First-principles data

Measurements on unstrained GaP (F-43m) find a volume of 20.24 Å³/atom (diffraction). We ran r2SCAN+D3(BJ)-ATM on wurtzite GaP ((10-10)-plane biaxial strain: -0.75%) and found that its volume is 19.8 Å³ per atom. When Rb₃NaAuICl₂ (Pm, #6) is calculated with DFT (PBEsol), the volume is 35.9 Å³ per atom. When Be₂Ge₂P₃Sb (C2, #5) is calculated with PET-OMat-S (machine-learned potential), the volume is 19.6 Å³ per atom. When Ag₂HgHfSTe₃ (Cm, #8) is calculated with DFT (PBEsol), the volume is 29.7 Å³ per atom. We ran DFT (r2SCAN) on Pb3Sn2SeTe4 (I4mm) (+2.4% uniaxial strain along [100]) and found that its volume is 33.5 Å³ per atom. We ran TM on AgTaCu₂ (P-6m2, #187) and found that its volume is 14.7 Å³ per atom. When BeHg2S3 (Imm2) is calculated with PET-OMat-S (machine-learned potential), the volume is 21.9 Å³ per atom. When CsKLi₂S₂ (P4mm, #99) is calculated with MACE-MPA-0 (machine-learned potential), the volume is 24.6 Å³ per atom. We ran WC on Pb5C3Ge2 (I-4m2) and found that its volume is 24.1 Å³ per atom. We ran r2SCAN+SOC on WSiC₂ (R3m, #160) and found that its volume is 11.6 Å³ per atom. We ran r2SCAN+D4+SOC on KMg₂Cd₂As₃ (R-3m, #166) and found that its volume is 25.3 Å³ per atom. When Ta₃WCo₂ (Fmm2, #42) is calculated with DFT (PBEsol), the volume is 14.7 Å³ per atom. When RbZnSbCl6 (P312) is calculated with AM05, the volume is 31.9 Å³ per atom. We ran N12 on Ti6In2CN (Fm-3m) and found that its volume is 14.5 Å³ per atom. In the lab, LaTaO4 (Cmc21) shows a volume of 13.72 Å³/atom (diffraction). When LaTaO₄ (I4₁/amd, #141) is calculated with PET-OMAD-S (machine-learned potential), the volume is 16.8 Å³ per atom. In the lab, VRh3 (Pm-3m) shows a volume of 13.66 Å³/atom (diffraction). We ran HSE12s on VRh₃ (R-3m, #166) and found that its volume is 13.1 Å³ per atom. When Sc2RuAl (Fm-3m) is calculated with SOGGA11, the volume is 18.4 Å³ per atom. When Rh3Pt (Cmmm) is calculated with DFT (r2SCAN), the volume is 14.1 Å³ per atom. We ran rVV10 on 3R-NbS₂ (R3m, #160) and found that its volume is 20.0 Å³ per atom. We ran DFT (PBEsol) on InGa₃As₄ (Pmm2, #25) and found that its volume is 24.0 Å³ per atom. We ran r2SCAN0 on Be₂Zn₃SSe₄ (R3m, #160) (P = 6 GPa) and found that its volume is 18.5 Å³ per atom. We ran DFT (PBEsol) on In2Al3As3Sb2 (Imm2) and found that its volume is 27.2 Å³ per atom. We ran hybrid DFT (HSE06) on BaSrPdGa (R3m, #160) (P = 6 GPa) and found that its volume is 25.1 Å³ per atom. We ran DFT (r2SCAN) on LaMgZn2Al2 (P-3m1) and found that its volume is 20.4 Å³ per atom.